Calculated properties

DFT (PBEsol) predicts that B2 AuZn (No. 221) (15 GPa) has a length of lattice vector a of 3.039 Å, a mass per unit volume of 15.52 g/cm^3, a nearest-neighbor distance averaged over all atoms of 2.632 Å, a shortest Zn–X distance (X in the first shell) of 2.632 Å, a maximum distance from Zn to its first-shell neighbors of 2.632 Å and a relative volume change of -7.928 %. In the lab, AuZn (β' cP2, Pm-3m) at ambient pressure shows a = 3.15 Å.
DFT (PBEsol) gives wurtzite-derived magnesium germanium nitride (-0.75% equibiaxial strain in (001)) a length of lattice vector a of 5.458 Å, a b lattice parameter of 6.570 Å, a c-axis lattice parameter of 5.199 Å, a mass per unit volume of 4.452 g/cm^3, a nearest-neighbor distance averaged over all atoms of 1.906 Å and a shortest N–X distance (X in the first shell) of 1.849 Å. Measurements on MgGeN2 (wurtzite-derived orthorhombic, Pna21) find a = 5.494, b = 6.611, c = 5.166 Å (powder, on the paper's own axes). Measurements on unstrained MgGeN2 (Pna21) find a density of 4.41 g/cm³ (X-ray density, X-ray powder diffraction).
DFT (PBE) gives a 2D slab of TaRe2S5Se (+2.4% in-plane uniaxial strain perpendicular to the shortest lattice vector) a length of lattice vector a of 3.194 Å, a b lattice parameter of 17.40 Å, a nearest-neighbor distance averaged over all atoms of 2.420 Å, a geometric thickness (center to center of the outermost atoms) of 3.237 Å, a shortest Se–X distance (X in the first shell) of 2.538 Å and a maximum distance from Se to its first-shell neighbors of 2.578 Å.
DFT (PBE) predicts that bismuth(III) fluoride (No. 225) has a length of lattice vector a of 5.781 Å, a mass per unit volume of 9.142 g/cm^3 and a nearest-neighbor distance averaged over all atoms of 2.503 Å. Measurements on it find a = 5.853 Å (cubic) and a density of 8.3 g/cm³ (cubic, 298 K).
DFT (PBE) predicts that alpha-BIBO (+0.75% equibiaxial strain in (100)) has a length of lattice vector a of 6.846 Å, a c-axis lattice parameter of 6.747 Å, a mass per unit volume of 4.466 g/cm^3, a nearest-neighbor distance averaged over all atoms of 1.457 Å, a shortest B–X distance (X in the first shell) of 1.345 Å and a maximum distance from B to its first-shell neighbors of 1.507 Å. Experiment gives BiB3O6 (monoclinic, C2) a = 7.116, b = 4.993, c = 6.508 Å (crystal structure from earlier work, on the paper's own axes). Experiment gives unstrained BiB3O6 (α, C2) a density of 5.033 g/cm³ (single crystal).
r2SCAN meta-GGA gives Pb2TiTaO6 (No. 123) a length of lattice vector a of 4.003 Å, a c-axis lattice parameter of 8.027 Å, a mass per unit volume of 9.541 g/cm^3 and a nearest-neighbor distance averaged over all atoms of 2.143 Å.
DFT (PBE) predicts that LiHgB2Si2 (P-3m1) (at 3 GPa) has a length of lattice vector a of 3.417 Å, a c-axis lattice parameter of 8.360 Å, a mass per unit volume of 5.604 g/cm^3, a nearest-neighbor distance averaged over all atoms of 2.262 Å and an average of the 12 shortest interatomic distances from the Hg site of 3.216 Å.
r2SCAN meta-GGA predicts that SrCaHf2O6 (P4/mmm) has a length of lattice vector a of 4.100 Å, a c-axis lattice parameter of 8.199 Å, a mass per unit volume of 6.995 g/cm^3 and a nearest-neighbor distance averaged over all atoms of 2.214 Å.
DFT (PBEsol) gives Ti2CuZnSi4 (P-4m2) (+2.4% biaxial strain in the (110) plane) a length of lattice vector a of 3.593 Å, a c-axis lattice parameter of 8.750 Å, a mass per unit volume of 4.956 g/cm^3, a nearest-neighbor distance averaged over all atoms of 2.521 Å, a shortest Cu–X distance (X in the first shell) of 2.499 Å and a maximum distance from Cu to its first-shell neighbors of 2.582 Å.
PBE+D3(BJ) gives Mo2S2SeTe (P3m1) a length of lattice vector a of 3.264 Å, a c-axis lattice parameter of 12.57 Å, a mass per unit volume of 6.621 g/cm^3, a nearest-neighbor distance averaged over all atoms of 2.480 Å, a shortest Mo–X distance (X in the first shell) of 2.404 Å and a maximum distance from Mo to its first-shell neighbors of 2.707 Å.
DFT (PBEsol) predicts that La2FeAlO6 (No. 148) (+1% equibiaxial strain in (0001)) has a length of lattice vector a of 5.417 Å, a c-axis lattice parameter of 12.90 Å, a mass per unit volume of 6.939 g/cm^3, a nearest-neighbor distance averaged over all atoms of 2.016 Å, a shortest La–X distance (X in the first shell) of 2.469 Å and a maximum distance from La to its first-shell neighbors of 2.469 Å.
DFT (PBEsol) gives L10 NiFe (No. 123) (relaxed from P4/mmm) a length of lattice vector a of 2.467 Å, a c-axis lattice parameter of 3.534 Å, a mass per unit volume of 8.844 g/cm^3, a nearest-neighbor distance averaged over all atoms of 2.467 Å and a minimum pair distance r_min around Ni sites of 2.467 Å. Measurements on it find a = 2.533, c = 3.582 Å (tetrataenite, tetraauricupride type, primitive tetragonal cell, Z=1). Measurements on NiFe (tetrataenite, P4/mmm) find a density of 8.28 g/cm³.
r2SCAN meta-GGA gives Pt4Pd2GeSi2 (No. 71) (-1.5% [010] uniaxial strain) a length of lattice vector a of 3.978 Å, a b lattice parameter of 3.902 Å, a c-axis lattice parameter of 18.30 Å, a mass per unit volume of 13.12 g/cm^3, a nearest-neighbor distance averaged over all atoms of 2.464 Å and a shortest Ge–X distance (X in the first shell) of 2.545 Å.
DFT (PBE) predicts that Rb2SrPbBr6 (No. 14) (-2.4% [100] uniaxial strain) has a length of lattice vector a of 11.35 Å, a b lattice parameter of 8.161 Å, a c-axis lattice parameter of 8.520 Å, a mass per unit volume of 3.977 g/cm^3, a nearest-neighbor distance averaged over all atoms of 3.125 Å and a shortest Rb–X distance (X in the first shell) of 3.448 Å.
r2SCAN meta-GGA predicts that Cd3Hg3S5Se (No. 156) (-3% equibiaxial strain in (0001)) has a length of lattice vector a of 4.087 Å, a c-axis lattice parameter of 21.18 Å, a mass per unit volume of 6.386 g/cm^3, a nearest-neighbor distance averaged over all atoms of 2.541 Å, a shortest S–X distance (X in the first shell) of 2.525 Å and a maximum distance from S to its first-shell neighbors of 2.554 Å.
DFT (PBEsol) gives polarite (BiPd) (+1.6% equibiaxial strain in (100)) a length of lattice vector a of 8.565 Å, a b lattice parameter of 7.312 Å, a c-axis lattice parameter of 10.76 Å, a mass per unit volume of 12.44 g/cm^3, a nearest-neighbor distance averaged over all atoms of 2.843 Å and a shortest Bi–X distance (X in the first shell) of 2.836 Å. When BiPd (Cmc21) is measured, a = 8.707, b = 7.203, c = 10.662 Å (diffraction, on the paper's own axes). When unstrained BiPd (sobolevskite, P63/mmc) is measured, the density is 11.88 g/cm³ (X-ray density).